Calculations on Ta₄CoNi (space group Cmme, orthorhombic) (1 + 1 superlattice) with SCAN+rVV10 yield a theoretical energy band gap of 0.0 eV.
Calculations on ZrPdGa (space group P6₃/mmc, hexagonal) with DFT-LDA yield a theoretical energy band gap of 0.0 eV.
Calculations on an atomically thin sheet of HfBiTe (two layers, turned 180°, Te over Hf) with rev-vdW-DF2 yield a theoretical energy band gap of 0.0 eV.
Calculations on Ti₆ZnSn (space group P4/mmm, tetragonal) (2 + 2 superlattice) with r2SCAN meta-GGA yield a theoretical energy band gap of 0.0 eV.
With GW (G0W0@HSE06), we obtain for LaYAl₂O₆ (space group P4/mmm, tetragonal) (1 + 1 superlattice) a theoretical energy band gap of 5.1 eV.
Calculations on an atomically thin sheet of boron monoselenide (two layers, turned 180°, Se over a hollow) with DFT-LDA yield a theoretical energy band gap of 2.2 eV.
With HSEsol, we obtain for Ti₂Ta₂Ru₂Co₃Ni₃ (space group R3m, rhombohedral) (1 + 1 superlattice) a theoretical energy band gap of 0.0 eV.
Calculations on MgAl2S4 (space group I-4) with HSE06 hybrid DFT yield a theoretical energy band gap of 4.5 eV. As measured, MgAl2S4 (Pnma) has an optical gap of 4.33 eV (at 13 K, by optical absorption, on a single crystal).
With DFT (PBEsol), we obtain for Ti₂Co₃Ir₃ (space group R3̄m, rhombohedral) (2 + 2 superlattice) a theoretical energy band gap of 0.0 eV.
With HSE06 hybrid DFT, we obtain for Ag₄PtAu (space group P3̄m1, trigonal) (1 + 1 superlattice) a theoretical energy band gap of 0.0 eV.
Calculations on Fe2CoGa4 (space group I4/mmm) with DFT (PBEsol) yield a theoretical energy band gap of 0.0 eV.
With SCAN, we obtain for Ti₃Au (space group P4/mmm, tetragonal) a theoretical energy band gap of 0.0 eV. In the lab, Ti3Au (A15, Pm-3n) shows a band gap of 0 eV (a metal, no gap).
With r2SCAN meta-GGA, we obtain for SrCaMo₂O₈ (space group I4̄, tetragonal) (1 + 1 superlattice) a theoretical energy band gap of 3.9 eV.
Calculations on La₂PdPtGa₂N₂ (space group P2₁/m, monoclinic) (2 + 2 superlattice) with BEEF-vdW yield a theoretical energy band gap of 0.0 eV.
With HSE06+D3, we obtain for ZrTiSe₂H₂Br₂ (space group R3m, rhombohedral) (2 + 2 superlattice) a theoretical energy band gap of 1.9 eV.
With MS-B86bl, we obtain for YbNi₂As₂ (space group I4/mmm, tetragonal) (remark: 4f levels left out) a theoretical energy band gap of 0.0 eV.
With HSE12, we obtain for Sr2LiCuP2 (space group Pmm2) (2 + 2 superlattice) a theoretical energy band gap of 0.8 eV.
Calculations on KNaCu₂Se₂ (space group P3̄m1, trigonal) with LC-ωPBE yield a theoretical energy band gap of 6.1 eV.
Calculations on BaAg₂ZnSi (space group Imm2, orthorhombic) with HSEsol yield a theoretical energy band gap of 0.0 eV.
Calculations on CuBSeS (space group I2₁2₁2₁, orthorhombic) (1 + 1 superlattice) with HSE06 hybrid DFT yield a theoretical energy band gap of 2.6 eV.
Calculations on α-Ti (space group P63/mmc) with HSE06 hybrid DFT yield a theoretical energy band gap of 0.0 eV. As measured, it has a band gap of 0 eV (a metal, no gap).
With vdW-DF-cx, we obtain for PuSn₂ (space group P6/mmm, hexagonal) a theoretical energy band gap of 0.0 eV.
Calculations on Ru₂Pt₃ (space group R3̄m, rhombohedral) with r2SCAN meta-GGA yield a theoretical energy band gap of 0.0 eV.
With DFT (PBEsol), we obtain for HfTiGe₄ (space group Amm2, orthorhombic) a theoretical energy band gap of 0.0 eV.